{"formula": "PtNiGe₂", "sg": "Pmc2₁", "case": "(010) surface, thickness t = 6.1 Å", "xc": "DFT (PBE)", "mean distance to the nearest neighbour [Å]": 2.418, "distance between the film's outermost nuclei [Å]": 4.613, "shortest distance between two atoms [Å]": 2.404}
{"formula": "CdGePAs", "sg": "R3m", "xc": "MACE-MPA-0 (machine-learned potential)", "remark": "without LO-TO splitting", "highest zone-center phonon [cm⁻¹]": 277}
{"formula": "hexagonal close-packed technetium", "case": "(0001) surface, thickness t = 17.6 Å", "xc": "PW91", "density of states within about 0.2 eV of the Fermi level [states/eV per atom]": 0.855}
{"formula": "CuAu-ordered Ga2AsP", "sg": "P-4m2", "xc": "DFT (PBE)", "shear modulus (Hill average) [GPa]": 45.64, "Young's modulus (Hill average) [GPa]": 112.0, "energy of mixing from GaP and GaAs in the F-43m structure [meV/atom]": 9.506, "Poisson's ratio (Hill average)": 0.227, "longitudinal speed of sound in a polycrystal [km/s]": 5.311, "transverse speed of sound in a polycrystal [km/s]": 3.156}
{"formula": "V2MnFe", "sg": "P4/mmm", "xc": "DFT (r2SCAN)", "remark": "doubtful", "volume [Å³ per atom]": 13.2}
{"formula": "orthorhombic NiGe", "sg": "Pnma", "case": "(001) surface, 11.5 Å film", "xc": "DFT-LDA", "work function [eV]": 4.65}
{"formula": "LuF₃ (lutetium(III) fluoride)", "sg": "P3̄m1", "case": "(112̄0) surface, thickness t = 7.7 Å", "xc": "WC", "ionization energy [eV]": 8.34}
{"formula": "FeSiO3", "sg": "C2/c", "xc": "PET-OMat-S (machine-learned potential)", "volume [Å³ per atom]": 11.8, "measured": "FeSiO3 (Pbca): volume = 10.94 Å³/atom (297 K, diffraction)"}
{"formula": "PbSn₃O₈", "sg": "Cmmm", "xc": "SevenNet-0 (machine-learned potential)", "lowest optical phonon at the zone centre (negative if imaginary) [cm⁻¹]": 89.02}
{"formula": "Cu₄Zn", "sg": "I4/m", "case": "(110) surface, thickness t = 8.2 Å", "xc": "rSCAN", "remark": "doubtful: it includes the strain energy of another functional's geometry", "surface energy [J/m²]": 1.79}
{"formula": "ordered Ge₀.₅Si₀.₅O₂", "sg": "P2₁", "xc": "BLYP", "hole mass (harmonic mean over directions) [m_e]": 2.916}
{"formula": "TiNi3-type ThPd₃", "sg": "P6₃/mmc", "xc": "DFT (r2SCAN)", "volume [Å³ per atom]": 18.5}
{"formula": "In", "sg": "I-43d", "case": "(001) surface, 7.3 Å film", "xc": "DFT (PBEsol)", "surface energy [J/m²]": 0.51, "measured": "In (I4/mmm): mean surface energy = 0.674 J/m² (high temperature, near melting point)"}
{"formula": "SrNiO₂", "sg": "Cmcm", "xc": "DFT (PBEsol)", "lattice constant a [Å]": 3.655, "lattice constant b [Å]": 16.09, "lattice constant c [Å]": 3.701, "measured": "a = 3.581, b = 16.362, c = 3.915 Å (diffraction, on the paper's own axes)"}
{"formula": "Al3GaP4", "sg": "P-43m", "xc": "PBE0", "remark": "doubtful: it includes the strain energy of another functional's geometry", "energy of mixing from AlP and GaP in the F-43m structure [meV/atom]": 1.981}
{"formula": "ordered PbHf₀.₅Zr₀.₅O₃", "sg": "R3m", "xc": "DFT (PBEsol)", "hole mass (harmonic mean over directions) [m_e]": 0.860}
{"formula": "SnPtS₂Se₂", "sg": "C2/m", "case": "2D sheet, 1L", "xc": "DFT (PBE)", "calculated band gap [eV]": 0.78}
{"formula": "Cd₃Mg₂ZnS₄Se₂", "sg": "P3m1", "xc": "DFT-LDA", "hole mass (harmonic mean over directions) [m_e]": 0.343, "energy of mixing from Cd3Zn3S4Se2 and Cd3Mg3S4Se2 in the P3m1 structure [meV/atom]": -0.146}
{"formula": "Pd (palladium)", "case": "(110) surface, thickness t = 16.4 Å", "xc": "vdW-DF-C09", "remark": "doubtful: it includes the strain energy of another functional's geometry", "surface energy [J/m²]": 2.37, "measured": "Pd (fcc, Fm-3m): mean surface energy = 2.1 J/m²"}
{"formula": "Si3CGe2", "sg": "P3m1", "case": "neutral C interstitial, 24-atom cell", "xc": "DFT-LDA", "largest shift of a host atom [Å]": 0.742}
{"formula": "zinc-blende tin monocarbide", "sg": "F4̄3m", "case": "(110) surface, H-passivated thin film, t = 5.4 Å", "xc": "SevenNet-0 (machine-learned potential)", "surface energy relative to the bulk and H2 molecules [J/m²]": -0.099}
{"formula": "NbSi₂ (niobium disilicide)", "case": "(0001)-oriented film, thickness of about 9 Å, with substitution of the outermost Nb by Cr", "xc": "DFT (PBE)", "magnetic moment [μB per atom]": 0.40}
{"formula": "PdNi", "sg": "R3̄m", "case": "(112̄0) surface, thickness t = 6.7 Å", "xc": "DFT (PBE)", "surface energy [J/m²]": 1.68}
{"formula": "InAuCuSb", "sg": "P3m1", "case": "(11-20) surface, 6.5 Å film", "xc": "PET-OMat-S (machine-learned potential)", "surface energy [J/m²]": 0.63}
{"formula": "Mg₃Sn", "sg": "P6₃/mmc", "xc": "DFT (PBE)", "formation energy [eV per atom]": -0.11}
{"formula": "ordered Cd₀.₅Zn₀.₅Te", "sg": "P3m1", "case": "In(Cd) (site 3 of 3), site fraction 1/9", "xc": "PET-OMAD-S (machine-learned potential)", "substitution energy [eV]": 0.42}
{"formula": "TiNbCN", "sg": "R3m", "case": "(112̄0) surface, thickness t = 4.6 Å", "xc": "DFT (PBEsol)", "surface energy [J/m²]": 3.27}
{"formula": "cubic barium difluoride", "case": "(111) surface, thickness t = 10.8 Å", "xc": "HSE06@PBE", "electron affinity [eV]": 0.96}
{"formula": "MgYTl", "sg": "P6̄2m", "xc": "DFT-LDA", "calculated band gap [eV]": 0.00}
{"formula": "SnSSe", "sg": "P3̄m1", "case": "2D sheet, 3L", "xc": "PBE0@PBE", "remark": "doubtful", "electron affinity [eV]": 4.94}
{"formula": "cotunnite-type CaH2", "sg": "Pnma", "xc": "DFT (PBE)", "calculated band gap [eV]": 3.01}
{"formula": "Nb2C", "sg": "P-3m1", "case": "Ta substituting for Nb, 1 in 18", "xc": "MACE-MPA-0 (machine-learned potential)", "substitution energy [eV]": -0.17}